FeKCl₄ in P2₁/c, monoclinic, spins alternating (010) planes
functional: PBEsol
magnetization M: 0.00 Bohr magnetons per atom

Fe₂ScLiO₄ in P4/mmm, tetragonal
functional: r²SCAN
magnetization M: 0.83 Bohr magnetons per atom

NiCo₂Fe in P2/m, monoclinic, on the lattice of FeCo2Pd
functional: PBEsol
magnetization M: 1.68 Bohr magnetons per atom

CdI2-type VTe₂
functional: PBEsol
magnetization M: 0.18 Bohr magnetons per atom

VW₃S₆Se₂ in P3m1, trigonal
functional: LDA
magnetization M: 0.00 Bohr magnetons per atom

BiNiLu in F4̄3m, cubic, on the lattice of LuNiSb
functional: PBEsol
magnetization M: 0.00 Bohr magnetons per atom

AgNi₄Pt₂Fe₅ in Pmm2, orthorhombic
functional: PBEsol
magnetization M: 1.38 Bohr magnetons per atom

CoF2 in P42/mnm, -2.4% biaxial strain in the (001) plane
functional: PBE
magnetization M: 0.00 Bohr magnetons per atom

VCrS₄ in P2/m, monoclinic, +1% biaxial strain in the (001) plane
functional: PBE+D3(BJ)
magnetization M: 0.29 Bohr magnetons per atom

YFe2B2 in I4/mmm, -4.5% biaxial strain in the (100) plane, other dimensions held
functional: PBE
magnetization M: 0.29 Bohr magnetons per atom

Cr₄CN₃ in Cmmm, orthorhombic
functional: PBEsol
magnetization M: 0.78 Bohr magnetons per atom

AgCuCoSn in F-43m, on the lattice of AgCuAuSn
functional: rSCAN
magnetization M: 0.46 Bohr magnetons per atom

Mn₆Fe₃GeSi₂ in P3̄m1, trigonal, -0.75% biaxial strain in the (0001) plane
functional: WC
magnetization M: 0.54 Bohr magnetons per atom

InNi₄Mn₂Sb in R3̄m, rhombohedral, +1% biaxial strain in the (0001) plane
functional: PBE
magnetization M: 1.05 Bohr magnetons per atom

TiNiLa₂O₆ in P4/mmm, tetragonal, at 6 GPa
functional: PBE
magnetization M: 0.07 Bohr magnetons per atom

NiPd in R3̄m, rhombohedral
functional: PBE
magnetization M: 0.50 Bohr magnetons per atom

Ni₂CoMn in Pmmm, orthorhombic, -2.4% uniaxial strain along [100]
functional: PBEsol
magnetization M: 0.00 Bohr magnetons per atom

Mn₂PBr in Cm, monoclinic, +2% uniaxial strain along [100], other dimensions held
functional: HSEsol
magnetization M: 0.00 Bohr magnetons per atom

CeRuPO in P4/nmm, at 15 GPa
functional: LDA
magnetization M: 0.05 Bohr magnetons per atom
lab value: CeRuPO (tetragonal ZrCuSiAs type, P4/nmm) at ambient pressure: saturation moment per atom = 0.3 μB (single crystal, in a saturating field, in the basal plane, magnetization)

Fe₃YSr₂O₈ in P4/mmm, tetragonal
functional: PBE+U
magnetization M: 0.00 Bohr magnetons per atom

CrNaSe₂ in R3̄m, rhombohedral, -1.5% uniaxial strain along [1-100]
functional: PBEsol
magnetization M: 0.75 Bohr magnetons per atom
lab value: unstrained CrNaSe2 (R-3m): saturation moment per atom = 0.75 μB (single crystal, in a saturating field, 2 K, SQUID magnetometry)

Sc2MnS4Cl2 in I4/mmm
functional: LAK
magnetization M: 0.33 Bohr magnetons per atom

Co₄Mn₂GeSb in R3̄m, rhombohedral, -3% biaxial strain in the (0001) plane, other dimensions held
functional: LDA
magnetization M: 1.19 Bohr magnetons per atom

NbTi₂LaO₇ in Cmcm, orthorhombic, on the lattice of LaY2NbO7
functional: PBE
magnetization M: 0.18 Bohr magnetons per atom